Simulation summary

At the WC level, hexagonal WMoSe₄ (space group P6̄m2) (under biaxial strain of +2.4% in the (0001) plane, other dimensions fixed) shows a calculated direct band gap of 1.092 eV. As measured, unstrained WMoSe4 (alloy, P63/mmc) has a smallest direct gap of 1.6 eV (80 K, reflectance).
According to PBEsol, monoclinic aluminum sulfide (Al₂S₃) (space group Cc) has an average electron effective mass of 0.50 m₀.
At the PBEsol level, monoclinic YScGaN₃ (space group Cm) ((001) plane strained biaxially by +3%) shows a volume per atom of 12.3 Å³ per atom.
At the PBEsol level, Cd5HgSe6 (space group P-3m1) shows a ΔHf of -0.41 eV per atom.
According to LAK, orthorhombic HfMoSi₄ (space group Cmme) (remark: doubtful) has a density of electronic states g(E) within roughly 0.4 eV on either side of the Fermi level of 0.267 states/eV per atom.
At the r²SCAN+rVV10 level, willemite-II silicon nitride shows a volume per atom of 9.5 Å³ per atom. As measured, Si3N4 (P63/m) has a volume of 10.39 Å³/atom (150 K, diffraction).
According to r²SCAN, Ge13Si (space group R3m) (-1.5% biaxial strain in the (10-10) plane) has a ΔE vs. the undeformed cell of 5.773 meV per atom and an average in-plane stress (tensile positive) of -2.758 GPa.
According to PBE, a sheet of MoSe2 (+2.4% uniaxial strain in its plane, at right angles to a shortest lattice vector, other dimensions held) has a VBM depth below vacuum of 5.37 eV.
According to PET-OMat-S (machine-learned potential), InGaPSb (space group Pmm2) has a bulk elastic modulus of 50 GPa.
At the PBE level, monoclinic ZrTi₂GeO₈ (space group P2) shows a cell length a of 5.412 Å, a unit-cell edge length b of 5.420 Å, a c of 5.687 Å, a crystallographic density Dx of 4.385 g/cm³, a mean nearest-neighbour distance of 1.941 Å and a conventional unit-cell parameter β of 118.4 deg.
According to MACE-MPA-0 (machine-learned potential), Ag5HgSbO6 (space group P-31c) (-3.6% biaxial strain in the (11-20) plane) has a ΔE vs. the undeformed cell of 13.64 meV per atom and an average in-plane stress (tensile positive) of -3.748 GPa.
At the PET-OMAD-S (machine-learned potential) level, monoclinic Zr₂TaNbSi₄ (space group P2/m) shows a volume per atom of 17.7 Å³ per atom.
According to PBE, TiAgAl (space group P3m1) (on the lattice of TiCuAl) has a VRH shear modulus G of 55.22 GPa, a Young's modulus (Voigt–Reuss–Hill average) of 149.3 GPa, a c11 of 248.6 GPa, a c12 of 125.0 GPa, a c13 of 113.4 GPa and a c33 of 314.1 GPa.
According to MACE-MPA-0 (machine-learned potential), orthorhombic VWN₂ (space group Imm2) (+2.4% axial strain along [001] at fixed cross-section) has a ΔE vs. the undeformed cell of 8.996 meV per atom and a uniaxial stress σ (positive in tension) of 12.19 GPa.
At the PBE+D3 level, tetragonal Zn₄P₂S (space group P4/mmm) shows a ΔHf of -0.07 eV per atom.
According to PBE, Cd4S3Se (space group R3m) has a hole conductivity effective mass (directional harmonic mean) of 0.285 m₀.
At the PBEsol level, monoclinic SiPSe₃ (space group P2₁/c) (remark: doubtful) shows an average electron effective mass of 0.96 m₀.
According to LDA, tetragonal dimolybdenum nitride (Mo₂N) (space group I4₁/amd) (-1% uniaxial strain parallel to [001]) has a strain averaged over the two transverse directions of 0.284 %.
At the PBEsol level, rhombohedral Al₆InN₇ (space group R3̄m) shows an average electron effective mass of 0.65 m₀.
According to LDA, CoGe (space group Pm-3m) has a volume per atom of 11.6 Å³ per atom.
According to PBEsol, monoclinic Ba₂LaAg₅O₆ (space group C2/m) (remark: doubtful) has a hole conductivity effective mass (directional harmonic mean) of 1.057 m₀.
According to PBEsol, anti-K2NiF4-type Ca₄Sb₂O ((001) plane strained biaxially by -2%) has a cell length a of 4.556 Å, a c of 16.34 Å, a crystallographic density Dx of 4.112 g/cm³, a mean nearest-neighbour distance of 2.658 Å, a d_min(Sb–first shell) of 3.167 Å and a longest Sb–neighbour distance in the first coordination sphere of 3.251 Å. When unstrained Ca4Sb2O (I4/mmm) is measured, a = 4.677, c = 16.342 Å (diffraction).
According to PET-OMat-S (machine-learned potential), an ultrathin sheet of TaWS₄ (biaxial in-plane strain ε = +1.2%) (remark: without LO-TO splitting) has an ω_max(Γ) of 393 cm-1.
At the rigid-ion Morse (force field) level, rhombohedral Mg₆ZnO₇ (space group R3̄m) ((101̄0) plane strained biaxially by -0.75%) shows a volume per atom of 9.4 Å³ per atom.